Computed values

At the PW91 level, a (111) film of Rh (about 11 Å thick, with Au for the outermost Rh) shows a calculated band gap of 0.00 eV.
At the PBE level, SnIn (C2/m, monoclinic) shows a calculated band gap of 0.00 eV. In the lab, SnIn (phase not stated) shows a band gap of 0 eV (a metal, no gap).
At the WC level, ordered Hf0.5Ti0.5O2 (C2/m, monoclinic) shows a calculated band gap of 3.28 eV. As measured, Hf0.5Ti0.5O2 (orthorhombic, Pbcn) has an optical gap of 3.42 eV (film, annealed, indirect allowed transition, XPS Hf:Ti 0.38:0.62, optical absorption).
According to PBE, MnB2 (P6/mmm) (remark: not the ground state) has a calculated band gap of 0.00 eV. In the lab, it shows a band gap of 0 eV (a metal, no gap).
At the rVV10 level, ordered GeS0.5Se0.5 (Pmc21, orthorhombic) shows a calculated band gap of 1.10 eV. As measured, GeS0.5Se0.5 (alloy, Pnma) has a band gap of 1.38 eV (polarised absorption and photoreflectance).
At the RPBE level, a 4H-silver(0001) slab (4.8 Å thin film) shows a calculated band gap of 0.00 eV. Experiment gives bulk Ag (Fm-3m) a band gap of 0 eV (a metal, no gap).
According to HSE06@PBE, a Cd3SSe2(100) slab (Imm2, orthorhombic) (4.3 Å thin film) has a calculated band gap of 2.81 eV.
At the LAK level, Mg2Cd3HgTe6 (C2, monoclinic) shows a calculated band gap of 1.46 eV.
At the PBE+D3 level, an ordered AgIn0.5Ga0.5Se2(100) slab (I-4, tetragonal) (9.0 Å thin film) shows a calculated band gap of 0.62 eV. In experiments on bulk AgIn0.5Ga0.5Se2 (alloy, I-42d), the band gap is 1.4 eV (optical transmission edge).
According to WC, a (11-20) slab of yttrium orthoaluminate (YAlO3) (R-3c, rhombohedral) (5.3 Å thin film) has a calculated band gap of 4.10 eV.
According to HSE06@PBE, the (100) surface of GaAl4P3As2 (Imm2) (5.9 Å film) has a calculated band gap of 1.06 eV.
At the WC level, a VNbO4(110) slab (I41md, tetragonal) (4.7 Å thin film) shows a calculated band gap of 0.20 eV.
According to HSE06@PBE, a freestanding sheet of ordered SnS0.5Se1.5 (Pc, monoclinic) (number of layers: 2) has a calculated band gap of 1.51 eV.
At the PBE level, HfSiC2 (R3m, rhombohedral) shows a calculated band gap of 1.26 eV.
According to PBE0@PBE, a BaNCSCl(010) slab (P21/m, monoclinic) (4.6 Å thin film) has a calculated band gap of 6.08 eV.
According to LDA, an IrSbS(100) slab (Pmn21, orthorhombic) (7.7 Å thin film) has a calculated band gap of 0.00 eV.